Q: What does r2SCAN shifted to the HSE06 gap give for K6O7Ti2 [P2_1/c]?
A: The refractive index at 589 nm (along b) is 1.68, the refractive index at 589 nm (at 49° from c) is 1.70 and the refractive index at 589 nm (at 16° from a) is 1.72.

Q: What does r2SCAN meta-GGA give for CuFe2Rh [P4/mmm]?
A: The plasma frequency is 6.07 eV, the rms Fermi velocity is 5.50 ×10⁵ m/s, the resistivity times mean free path is 8.80 ×10⁻¹⁶ Ω m², the lowest plasma frequency is 6.07 eV, the highest plasma frequency is 6.08 eV and the resistivity times mean free path along best axis is 8.63 ×10⁻¹⁶ Ω m².

Task: estimate the r2SCAN meta-GGA result for Cs2H9Re [P-62m].
Answer: energy above hull 0.0 meV/atom, cohesive energy 2.82 eV/atom, density 4.03 g/cm³ and formation energy with spin-orbit coupling -0.319 eV/atom

Q: What does r2SCAN meta-GGA give for InNi2Sc2 [Cmmm]?
A: The interband ε2 (0.5 eV) is 56, the interband ε2 (0.75 eV) is 38, the interband ε2 (1 eV) is 29, the interband ε2 (1.25 eV) is 24, the interband ε2 (1.5 eV) is 23 and the interband ε2 (2 eV) is 14.

Task: estimate the r2SCAN meta-GGA result for Mg2RuIrSn4 [Amm2] (remark: metallic, and in good metals electrons carry most of the heat).
Answer: bulk over shear modulus 2.38, longitudinal sound speed 4.36 km/s, transverse sound speed 2.26 km/s, mean sound speed 2.53 km/s, Debye temperature 276 K and minimum lattice thermal conductivity 0.66 W/(m K)

Q: What does r2SCAN+rVV10 give for Rb2(O2)Br [C2/m]?
A: The magnetic moment is 0.0 μB per atom.

Q: What does r2SCAN meta-GGA give for HfPd2Zn3 [P6/mmm]?
A: The elastic constant (C11) is 228 GPa, the elastic constant (C12) is 118 GPa, the elastic constant (C13) is 96.7 GPa, the elastic constant (C33) is 260 GPa and the elastic constant (C44) is 50.3 GPa.

Q: What does r2SCAN+rVV10 give for I6InNa2Pu [R3]?
A: The electron density of states mass is 11 m_e, the effective density of conduction states at 300 K is 9.3e+20 per cm³, the distance to the next conduction band of its spin is 0.00 eV, the distance to the conduction bottom of the other spin is 1.72 eV, the hole mass is 1.7 m_e and the hole density of states mass is 2.0 m_e.

Task: estimate the r2SCAN+rVV10 result for C12H18N8O2 [P-1].
Answer: volume 9 Å³ per atom
Experiment gives it a volume of 9.44 Å³/atom (123 K, diffraction).

Q: What does r2SCAN meta-GGA give for Mg5CuZn4 [P4/mmm]?
A: The bulk modulus is 61 GPa.

Task: estimate the r2SCAN meta-GGA result for K6Mo4O21U2 [P-1].
Answer: energy above hull 0.0 meV/atom, cohesive energy 5.51 eV/atom, density 3.94 g/cm³ and formation energy with spin-orbit coupling -2.537 eV/atom

Task: estimate the r2SCAN meta-GGA result for Pr3Si2S8Cl [C2/c].
Answer: distance to the next valence band 0.00 eV

Q: What does r2SCAN+rVV10 give for CsPdRbS2 [Imm2]?
A: The electron effective mass is 1.30 electron masses.

Q: What does r2SCAN+rVV10 give for Sr2Pd4Bi3Sb [P-4m2]?
A: The reflectance (450 nm) is 33 %, the reflectance (550 nm) is 44 %, the reflectance (633 nm) is 61 % and the reflectance (650 nm) is 62 %.

Q: What does r2SCAN+U give for F6LiMnTi [P321]?
A: The mean Bader charge (Li) is 0.92 e, the mean Bader charge (Mn) is 1.68 e, the mean Bader charge (Ti) is 2.22 e and the mean Bader charge (F) is -0.80 e.

Task: estimate the r2SCAN+rVV10 shifted to the HSE06 gap result for K2(O2)Cl2 [P-3m1].
Answer: refractive index at long wavelengths 1.53, electronic permittivity 2.34, refractive index at 589 nm 1.56, birefringence at long wavelengths 0.057, birefringence at 589 nm 0.051 and Abbe number 21